Computed values

Calculations on Sn2BiScSe2S3 (Cm, No. 8) (+2.4% biaxial strain in the (001) plane) with HSE06 yield a theoretical VBM–CBM gap of 1.01 eV. With r2SCAN, we obtain for tetragonal Mo2B (I4/mcm) (+3% biaxial strain in the (100) plane, other dimensions held) a theoretical VBM–CBM gap of 0.00 eV. In the lab, unstrained Mo2B (I4/mcm) shows a band gap of 0 eV (a metal, no gap). Calculations on NaTi2Cl6 (P-31m) with SevenNet-0 (machine-learned potential) (remark: without LO-TO splitting) yield a maximum zone-center phonon frequency (no LO-TO splitting) of 254 cm⁻¹. Calculations on Li4HF3 (Pm-3m, No. 221) (-1.5% uniaxial strain along [111]) with WC yield an orientationally averaged effective hole mass (harmonic average) of 2.063 m_e, a strain energy of 0.769 meV atom⁻¹ and a uniaxial stress σ (positive in tension) of -2.037 GPa. With r2SCAN, we obtain for Y6CuAuAl4 (I4/mmm, No. 139) a mean density of states in a window of roughly ±0.4 eV centred on E_F of 0.554 states/eV per atom, a G_VRH of 34.42 GPa, a Young's modulus (Voigt–Reuss–Hill average) of 88.76 GPa, a single-crystal elastic constant C11 of 125.8 GPa, a single-crystal elastic constant C12 of 20.17 GPa and a single-crystal elastic constant C13 of 63.03 GPa. Calculations on CsK2TlCl4 (P2/m, No. 10) (+0.5% biaxial strain in the (010) plane) with PET-OMat-S (machine-learned potential) yield a V/N of 36.1 Å3/atom. Calculations on Ge2S3Te (P3m1, No. 156) (on the lattice of Sn2S3Te) with r²SCAN+rVV10 yield an average nearest-neighbor distance of 2.579 angstrom and an average distance from the Ge site to its 6 nearest neighbors of 2.607 angstrom. Calculations on WTiV2O8 (Cm, No. 8) with PBEsol yield a magnetic moment per atom of 0.28 Bohr magnetons per atom. With r2SCAN, we obtain for wurtz-stannite Cu2CdSiS4 (at 7.5 GPa) a V/N of 17.7 Å3/atom. As measured, Cu2CdSiS4 (Pmn21) at ambient pressure has a volume of 19.24 Å³/atom (diffraction). With PBEsol, we obtain for RbSrSb (P63/mmc) (on the lattice of KSrSb) a single-crystal elastic constant C33 of 45.79 GPa, a single-crystal elastic constant C44 of 23.37 GPa, an isotropic Poisson ratio (VRH) of 0.228, a polycrystalline longitudinal sound velocity of 3.506 km s⁻¹, a polycrystalline transverse sound velocity of 2.081 km s⁻¹ and a Debye temperature Θ_D from the average sound velocity of 211.5 K. With r2SCAN, we obtain for In7PN4Sb2 (R3m, No. 160) a theoretical VBM–CBM gap of 0.00 eV. Calculations on tetradymite-type Sb2SeTe2 (R-3m, No. 166) (+5.4% shear strain between [1-100] and [0001]) with r²SCAN+D3(BJ) (remark: doubtful: the gap is so narrow that the bands may be crossed or inverted) yield a theoretical E_g^dir of 0.137 eV. Measurements on unstrained Sb2SeTe2 (R-3m) find a band gap of 0.34 eV (296 K, optical transmission). With HSEsol, we obtain for BaSrCrSnO6 (F-43m, No. 216) a theoretical VBM–CBM gap of 0.00 eV. With PBEsol, we obtain for Au2CuP (P4/mmm, No. 123) a V/N of 15.1 Å3/atom. Calculations on C4H12CuN2O4 (P2_1/c, No. 14) (at 0.5 GPa) with PBEsol+D3(BJ) yield an electron effective mass of 4.40 m_e. Calculations on SrO6Br2 (C2/c, No. 15) (on the lattice of BaO6Br2) with r2SCAN yield a bulk modulus B_0 of 16 GPa. With HSE06, we obtain for Hf4FeZn (P4/mmm, No. 123) a V/N of 18.8 Å3/atom. With HSE06, we obtain for Mo3WSe12 (Cm, No. 8) an absorption edge at α = 10 μm⁻¹ of 1.398 eV, a 589 nm reflectivity of 44.39 %, an index of refraction n for 589 nm light of 4.069, an imaginary refractive index (589 nm) of 1.890, an index of refraction n for 193 nm light of 1.350 and an imaginary refractive index (193 nm) of 1.547. With LDA, we obtain for CdGeP2 (Cm) (remark: doubtful: it includes the strain energy of another functional's geometry) a relative energy vs. I-42d ordering of 132.9 meV atom⁻¹. With PBEsol, we obtain for LuPo (Fm-3m) a mean density of states in a window of roughly ±0.2 eV centred on E_F of 0.676 states/eV per atom and a Fermi-surface average of v_F of 6.868 10⁵ m/s. Calculations on Li2HgSnS2Te2 (Ama2) with r2SCAN yield an E_form of -0.62 eV/atom. Calculations on LiAgScAlSe4 (Ama2, No. 40) with AK13 yield an electron effective mass of 0.60 m_e. With PBEsol, we obtain for Bi3SbO2S4 (Cm, No. 8) (at 6 GPa) an orientationally averaged effective hole mass (harmonic average) of 0.838 m_e. With HSE06, we obtain for LuBiO4 (I4_1/a, No. 88) an E_form of -1.98 eV/atom. With PBEsol, we obtain for IrCo3Ni (Imm2, No. 44) a mean density of states in a window of roughly ±0.4 eV centred on E_F of 1.323 states/eV per atom and a largest local spin magnetic moment μ_spin of 1.617 Bohr magnetons. Calculations on NiAgAl2 (Fm-3m) with GAM yield a V/N of 14.3 Å3/atom. With PET-OMAD-S (machine-learned potential), we obtain for Pb3GeSe4 (R-3m, No. 166) a bulk modulus B_0 of 51 GPa. Calculations on tetragonal perovskite BaTiO3 (+3.6% shear strain between [100] and [001]) with SevenNet-0 (machine-learned potential) yield a strain energy of 3.160 meV atom⁻¹ and a shear stress σ_s of 2.592 GPa. With SevenNet-l3i5 (machine-learned potential), we obtain for Ba2MgN6C6O6 (R-3, No. 148) a V/N of 11.9 Å3/atom. Experimentally, it has a volume of 11.37 Å³/atom (153 K, diffraction). Calculations on TiSi3NbC5 (P3m1, No. 156) (+0.5% uniaxial strain along [0001]) with r2SCAN yield a theoretical VBM–CBM gap of 0.00 eV. With r2SCAN, we obtain for SiGe (P-4m2) (+1% biaxial strain in the (100) plane) a median optical transition energy E_med of 3.914 eV, a strain energy of 2.411 meV atom⁻¹ and a mean biaxial stress (tension positive) of 1.921 GPa. Calculations on EuCd (Pnma, No. 62) with PET-OMat-S (machine-learned potential) yield a G_VRH of 8.63 GPa, a Young's modulus (Voigt–Reuss–Hill average) of 23.29 GPa, an isotropic Poisson ratio (VRH) of 0.349, a polycrystalline longitudinal sound velocity of 2.342 km s⁻¹, a polycrystalline transverse sound velocity of 1.129 km s⁻¹ and a Debye temperature Θ_D from the average sound velocity of 118.5 K.